calcium zirconium trioxide (P4mm, no. 99)
functional: r2SCAN+rVV10
theoretical min. direct gap: 4.408 eV

ordered K0.5Na0.5HSe (Pm, no. 6)
functional: HSE06@PBE
theoretical min. direct gap: 3.175 eV

beta-YPS (C2/m, no. 12), +3% strain along [001], no Poisson relaxation
functional: PBEsol
theoretical min. direct gap: 4.801 eV

rhombohedral sodium metaniobate (R3c, no. 161), ε_[0001] = -1.5%, uniaxial
functional: vdW-DF2
theoretical min. direct gap: 2.686 eV
measured: unstrained NaNbO3 (Pbcm): smallest direct gap 4.45 eV (295 K, spectroscopic ellipsometry)

Ti2Pt2SiGe (P-4m2), -3.6% uniaxial strain along [100], other dimensions held
functional: HSE06
theoretical min. direct gap: 1.512 eV

MoSSe (P-3m1)
functional: PBE
theoretical min. direct gap: 1.595 eV

strontium aluminum niobate (P4/mmm, no. 123)
functional: HSE06
theoretical min. direct gap: 2.255 eV

ordered Hg0.25Zn0.75S (P3m1, no. 156), biaxially strained by +0.75% in the (0001) plane
functional: HSE06@PBE
theoretical min. direct gap: 1.768 eV

Ga2AlN3 (P3m1, no. 156), ε_[0001] = +1.6%, uniaxial
functional: r2SCAN
theoretical min. direct gap: 2.826 eV
measured: Ga2AlN3 (alloy, P63mc): band gap 4.09 eV (film, photoluminescence peak)

Ge2SSe (Pmn21), -1.5% uniaxial strain along [100], other dimensions held
functional: LDA
theoretical min. direct gap: 0.880 eV
measured: unstrained Ge2SSe (alloy, Pnma): smallest direct gap 1.38 eV (polarised absorption and photoreflectance)

GeSiN2O (Cm, no. 8), biaxially strained by -3.6% in the (001) plane
functional: GW (G0W0@PBEsol)
theoretical min. direct gap: 6.733 eV

ordered Ti0.5Hf0.5C (R3m, no. 160)
functional: PBE
theoretical min. direct gap: 0.356 eV

Mg3Zn3TeS2Se3 (P31m, no. 157)
functional: HSE06@PBE
theoretical min. direct gap: 2.550 eV

ordered In1.5Ga0.5O3 (R3, no. 146)
functional: optB86b-vdW
theoretical min. direct gap: 1.302 eV

BaSr2Hf3O9 (P4/mmm, no. 123)
functional: mBJ
theoretical min. direct gap: 5.553 eV

ordered Cd0.2Hg0.4Zn0.4Te (Imm2, no. 44)
functional: r2SCANh
theoretical min. direct gap: 1.073 eV

lanthanum aluminium oxide (I4/mcm, no. 140)
functional: HSE06@PBE
theoretical min. direct gap: 5.352 eV
measured: LaAlO3 (perovskite, R-3c): band gap 5.6 eV

H4NF (P63mc)
functional: r2SCAN
theoretical min. direct gap: 6.785 eV

YScAlN3 (P3m1, no. 156), ε_[1-100] = +1.2%, uniaxial
functional: HSE06
theoretical min. direct gap: 2.521 eV

trigermanium tetranitride (P63/m, no. 176), P = 20 GPa
functional: r2SCAN
theoretical min. direct gap: 3.660 eV

MgNi2O4 (Fddd, no. 70), at the lattice parameters of MgMn2O4
functional: SCAN
theoretical min. direct gap: 0.733 eV

YAlO3 (R-3c), +2.25% shear strain between [0001] and [1-100]
functional: HSE06@PBE
theoretical min. direct gap: 6.922 eV

ordered MgTe0.25Se0.75 (P-43m, no. 215)
functional: HSE06
theoretical min. direct gap: 3.032 eV

Cs4PbSnSe6 (Cm, no. 8), under biaxial strain of +3% in the (001) plane, other dimensions fixed
functional: SCAN
theoretical min. direct gap: 1.296 eV

ordered Sc0.5Al0.5N (P-6m2, no. 187), at the lattice parameters of InAlN2
functional: LDA
theoretical min. direct gap: 1.608 eV

Li2NbBiO6 (R3)
functional: PBE0@PBE
theoretical min. direct gap: 3.717 eV

ordered BaZr0.5Hf0.5O3 (P4/mmm, no. 123)
functional: PBEsol
theoretical min. direct gap: 3.438 eV

titanium(IV) oxide (P63/mmc, no. 194)
functional: PBEsol
theoretical min. direct gap: 3.371 eV
measured: TiO2 (anatase, I41/amd): smallest direct gap 3.5 eV

InSbSeTe2, free-standing 2D crystal, +3% equibiaxial in-plane strain
functional: HSE06@PBE
theoretical min. direct gap: 1.366 eV

Mo3Se5S, free-standing 2D crystal, +0.75% equibiaxial in-plane strain
functional: r2SCAN+rVV10
theoretical min. direct gap: 1.515 eV

geikielite (magnesium titanium trioxide)
functional: HSE06+D3(BJ)
theoretical min. direct gap: 5.361 eV
measured: band gap 3.7 eV (geikielite)

Bi2TaPO8 (Cm, no. 8)
functional: PBEsol0
theoretical min. direct gap: 5.012 eV